[DFT-r2SCAN] Ta9Ir8AuGa2Ge7 (I-4m2): V/N = 18.0 Å3/atom
[DFT-r2SCAN] barium orthotitanate (Ba2TiO4) (Fmm2): V/N = 15.4 Å3/atom; vs measured: Ba2TiO4 (P21/c): volume 17.61 Å³/atom (diffraction)